Within DFT-PBEsol, rhombohedral SbFeSe<sub>3</sub> [R3c, #161] is found to have a volume of 22 Å^3/atom.

trigonal ordered Cd<sub>0.5</sub>Zn<sub>0.5</sub>Se<sub>0.5</sub>Te<sub>0.5</sub> [P3m1, #156] ((11-20) in-plane biaxial strain of +2.25%) was studied in PBE+D3(BJ), where its volume equals 29 Å^3/atom.

trigonal Ag<sub>3</sub>IBr<sub>2</sub> [P-3m1, #164] was studied in GFN1-xTB (tight binding), where its volume equals 26 Å^3/atom.

Within DFT-PBEsol, rhombohedral intermetallic Co<sub>2</sub>Cu<sub>3</sub> [R-3m, #166] is found to have a volume of 11 Å^3/atom.

rhombohedral Sb<sub>5</sub>Sn [R32, #155] was studied in DFT-PBEsol, where its volume equals 27 Å^3/atom.

cubic intermetallic Ru<sub>3</sub>Rh [Pm-3m, #221] ((110) in-plane biaxial strain of +1%) was studied in PET-MAD-S 1.6 (machine-learned potential), where its volume equals 14 Å^3/atom.

rhombohedral ordered Ge<sub>0.25</sub>Si<sub>0.75</sub> [R3m, #160] (under 0.5 GPa pressure) was studied in Tersoff (force field), where its volume equals 21 Å^3/atom.

Within DFT-PBEsol, Sc2TaNbO8 [P2] is found to have a volume of 12 Å^3/atom.

gamma-WO<sub>3</sub> (+1% uniaxial strain parallel to [010]) was studied in DFT-PBEsol, where its volume equals 14 Å^3/atom. As measured, unstrained WO3 (P21/c) has a volume of 13.22 Å³/atom (diffraction).

Within SevenNet-l3i5 (machine-learned potential), tetragonal Cu<sub>2</sub>Ag<sub>2</sub>PF [P4mm, #99] (under 20 GPa pressure) is found to have a volume of 13 Å^3/atom.

Within DFT-PBE, YLuAl2O6 [P-3m1, #164] (biaxial ε∥ = -0.8%, (0001) plane) is found to have a volume of 12 Å^3/atom.

Within CHGNet 0.3.0 (machine-learned potential), A-type Lu<sub>2</sub>O<sub>3</sub> [P-3m1, #164] is found to have a volume of 13 Å^3/atom. Experimentally, Lu2O3 (I213) has a volume of 14.02 Å³/atom (diffraction).

Within DFT-r2SCAN, NaCl-type SnSe is found to have a volume of 27 Å^3/atom. Experimentally, SnSe (Fm-3m) has a volume of 27.27 Å³/atom (diffraction).

RuCoNiSi6 [I4mm] (at 6 GPa) was studied in DFT-PBEsol, where its volume equals 13 Å^3/atom.

trigonal ordered Cd<sub>0.25</sub>Hg<sub>0.25</sub>Zn<sub>0.5</sub>S [P3m1, #156] was studied in DFT-r2SCAN, where its volume equals 23 Å^3/atom.

Within MACE-MPA-0 (machine-learned potential), RuPtNi2Ge4 [Pm] (+2.4% biaxial strain in the (001) plane) is found to have a volume of 15 Å^3/atom.

Si8C3Ge5 [Pm] was studied in GFN1-xTB (tight binding), where its volume equals 19 Å^3/atom.

GaAlN2 [Pmn21] (-0.8% biaxial strain in the (001) plane) was studied in DFT-PBE, where its volume equals 11 Å^3/atom.

orthorhombic strontium titanium oxide (SrTiO<sub>3</sub>) [Imma, #74] was studied in DFT-r2SCAN, where its volume equals 12 Å^3/atom. Experiment gives SrTiO3 (Pm-3m) a volume of 11.91 Å³/atom (diffraction).

tetragonal lithium lead niobium oxide (Li<sub>2</sub>PbNb<sub>2</sub>O<sub>7</sub>) [I4/mmm, #139] was studied in DFT (LDA), where its volume equals 11 Å^3/atom.

Within SevenNet-0 (machine-learned potential), rhombohedral ordered Sc<sub>0.6</sub>In<sub>0.2</sub>Ga<sub>0.2</sub>N [R3m, #160] is found to have a volume of 11 Å^3/atom.

Within TPSS, cubic ordered InSb<sub>0.25</sub>As<sub>0.75</sub> [P-43m, #215] is found to have a volume of 31 Å^3/atom.

Within GFN1-xTB (tight binding), Mo3ReS8 [Pmm2, #25] (biaxial ε∥ = +2%, (010) plane) (remark: doubtful: it relaxed to a cell whose proportions differ from the given one's by over 8%) is found to have a volume of 18 Å^3/atom.

triclinic Li<sub>4</sub>GeO<sub>4</sub> [P-1, #2] was studied in MACE-MPA-0 (machine-learned potential), where its volume equals 10 Å^3/atom. Experimentally, Li4GeO4 (Cmcm) has a volume of 9.60 Å³/atom (diffraction).

Within MACE-MPA-0 (machine-learned potential), orthorhombic barium lead zirconium oxide (BaPbZr<sub>2</sub>O<sub>6</sub>) [Pmm2, #25] (-1.5% uniaxial strain parallel to [001]) is found to have a volume of 15 Å^3/atom.

Within DFT-PBE, PbSb2O6 [P-31m] (at 3 GPa) is found to have a volume of 15 Å^3/atom. As measured, PbSb2O6 (P-31m) at ambient pressure has a volume of 14.54 Å³/atom (diffraction).

Within MACE-MPA-0 (machine-learned potential), orthorhombic MnGaSr<sub>2</sub>O<sub>5</sub>F [Pmmm, #47] (remark: not the ground state) is found to have a volume of 12 Å^3/atom.

tetragonal intermetallic FeNi<sub>3</sub> [P4/mmm, #123] was studied in PET-OMat-S (machine-learned potential), where its volume equals 11 Å^3/atom. Experiment gives FeNi3 (Pm-3m) a volume of 11.14 Å³/atom (diffraction).

Within AM05, cubic ordered Hf<sub>0.25</sub>Zr<sub>0.75</sub>Se<sub>2</sub> [P-43m, #215] is found to have a volume of 23 Å^3/atom.

Within PET-MAD-S 1.6 (machine-learned potential), trigonal In<sub>6</sub>PAs<sub>3</sub>Sb<sub>2</sub> [P3m1, #156] is found to have a volume of 30 Å^3/atom.

Within rev-vdW-DF2, trigonal ordered ZrSe<sub>0.5</sub>Te<sub>1.5</sub> [P3m1, #156] ((0001) in-plane biaxial strain of +0.5%) is found to have a volume of 29 Å^3/atom.

trigonal ordered Ga<sub>0.5</sub>Al<sub>0.5</sub>As [P3m1, #156] ((0001) in-plane biaxial strain of -1.6%) was studied in PBE+D3(BJ), where its volume equals 22 Å^3/atom.